* chalcopyrite CuBS₂, biaxially strained by +1.5% in the (100) plane: DFT-PBEsol calculated energy band gap 1.7 eV; vs lab value: unstrained CuBS2 (I-42d): band gap 3.61 eV (powder, UV-Vis diffuse reflectance)
* Y₃ScIr₄ (P4/mmm): r2SCAN+SOC calculated energy band gap 0.0 eV
* CuTlSe₂ (I-42d), at the lattice parameters of CuInSe₂: DFT-PBEsol calculated energy band gap 0.0 eV
* Sn₃S₂Se₄ (Cm): DD-r2SCANH calculated energy band gap 1.6 eV